Computed values

Formula, Symmetry, Case, Theory, Cell volume per atom [Å³ per atom], experiment
Hf2Si3C5, R3m, -, MACE-MPA-0 (machine-learned potential), 12.7, -
NiAs, P63/mmc, started as wurtzite, DFT-PBE, 17.3, volume 14.07 Å³/atom (diffraction)
chalcopyrite silver gallium selenide, -, -, MACE-MPA-0 (machine-learned potential), 25.8, volume 24.42 Å³/atom (diffraction)
Fe₃Co₂Pd₂, "R3m, rhombohedral", -2.4% [0001] uniaxial strain, SevenNet-0 (machine-learned potential), 13.2, -
MgSnO₂, "Imma, orthorhombic", -, PET-MAD-S 1.6+D3(BJ) (machine-learned potential), 16.4, -
Ti₂CrN₃, "C2/m, monoclinic", -, DFT-PBEsol, 8.9, -
SrHfP₂, "R-3m, rhombohedral", under 1.5 GPa, DFT (LDA), 21.0, -
GeBi₂S₂Te₂, "Imm2, orthorhombic", -, PET-OMat-S (machine-learned potential), 31.2, -